formula; symmetry; system; theory; remark; result; measured
orthorhombic barium zinc oxysulfide; #63; -; WC; -; "theoretical largest gap near EF 2.208 eV; theoretical highest occupied to lowest unoccupied eigenvalue gap 2.208 eV"; optical gap 3.9 eV (give or take 0.3, at an unstated temperature, by diffuse-reflectance spectroscopy)
cubic MoIr3; #221; -; PBE; -; "density of electronic states g(E) within roughly 0.2 eV on either side of the Fermi level 0.790 states/eV per atom; average Fermi velocity 4.662 10⁵ m/s"; -
Zn4Sn2SiGeN8; P1; -; PET-MAD-S 1.6 (machine-learned potential); -; "transverse sound velocity vt of the polycrystalline aggregate 3.781 km/s; Debye characteristic temperature from elastic data 546.3 K"; -
scrutinyite-type tin(IV) oxide; -; neutral v_{O} defect, supercell size: 48 atoms, chemical potential limit: O-rich; BLYP; doubtful: it includes the strain energy of another functional's geometry; E_form 3.1 eV; -
rhombohedral ordered Rb0.5K0.5Sn4P3O12; #146; -; LAK; -; formation energy from the elements -2.2 eV per atom; -
alpha-germanium; -; (001) slab, H-terminated 7.1 Å slab; revPBE+D3(BJ); -; ionization potential 4.9 eV; -
tetragonal ordered Sc0.5Al0.5N; #123; neutral v_{N} defect (next to 4 Al and 2 Sc), simulation box of 32 atoms; PBEsol; -; "mean radial shift ⟨Δr⟩ of the defect's first neighbours (negative if inward) 0.068 Å; maximum change in position of a host atom 0.345 Å"; -
orthorhombic WNbO4; #65; (010) slab, slab thickness = 14.1 Å; PBE; -; work function φ 4.8 eV; -
trigonal Mg3O2Se; #164; (11-20) slab, slab thickness = 9.9 Å; PBE; -; specific surface energy 0.4 J m-2; -
monoclinic ordered InTe0.125Se0.125S0.75; #8; -; WC; doubtful: it includes the strain energy of another functional's geometry; formation energy from the elements -0.5 eV per atom; -
trigonal InBPSb; #156; -; HSE06@PBE; -; theoretical band-gap energy 0.9 eV; -
hexagonal ordered Ge0.25Si0.75; #187; B_{Si} defect (next to 1 Ge and 3 Si), 1 out of 24; PBEsol; -; energy of substitution 0.8 eV; -